Within r²SCAN+rVV10, HgTl₂ in I4/mmm, tetragonal is found to have a B_0 of 37 GPa.

Within r²SCAN+rVV10, BiTaO₄ in P1̄, triclinic is found to have a heat of formation of -2.47 eV/atom.

Within r²SCAN, GdHO in F-43m is found to have a mass density of 7.49 g/cm^3, an energy relative to competing phases of -42 meV atom⁻¹ and a cohesive energy E_c of 5.47 eV/atom.

Sr₃In₂UO₉ in P2₁/c, monoclinic was studied in r²SCAN, where its shear modulus of elasticity equals 60 GPa and its Young modulus equals 157 GPa.

Within r²SCAN+rVV10, Ra₃Bi₂O in Cmcm, orthorhombic is found to have a mean atomic volume of 38.2 Å^3/atom.

red bronze KMo3O9 in C2/m was studied in r²SCAN, where its B_0 equals 45 GPa.

Within r²SCAN, zinc blende Ge₀.₅Si₀.₅ is found to have a clamped-ion permittivity ε_∞ computed with the r2SCAN functional of 12.87.

Ba₂BiInS₅ in Cmc2₁, orthorhombic was studied in r²SCAN, where its ε_∞ equals 6.25.

As measured, Rb2CuVS4 (Fddd) has a volume of 26.55 Å³/atom (293 K, diffraction). Rb₂CuVS₄ in Fddd, orthorhombic was studied in r²SCAN, where its mean atomic volume equals 26.9 Å^3/atom.

Ca2Mg(PO4)2 in P21/c was studied in r²SCAN, where its B_0 equals 77 GPa.

Heusler Cu₂TiIn(110) surface in Fm3̄m, cubic was studied in RPBE, where its H adsorption energy (RPBE) equals -0.49 eV, its OH adsorption energy (RPBE) equals -1.176 eV and its difference in adsorption energy (H minus OH) calculated with the RPBE functional equals 0.69 eV.

Sc₃GaN in Pm3̄m, cubic was studied in r²SCAN, where its intrinsic resistivity at 300 K equals 22.0 μΩ·cm.

The (011) surface of Ni3O2(BO3) in Pbam was studied in r²SCAN, where its WF equals 5.40 eV.

Within r²SCAN, ScSn₂ in I4₁/amd, tetragonal is found to have a lowest antisite pair formation energy of 2.17 eV.

The (001) surface of Lu2Ni2Al in Immm (no spin) was studied in r²SCAN+rVV10, where its WF equals 2.63 eV.

AlAsSe₃ in Cmc2₁, orthorhombic was studied in rev-vdW-DF2, where its mean atomic volume equals 22.8 Å^3/atom.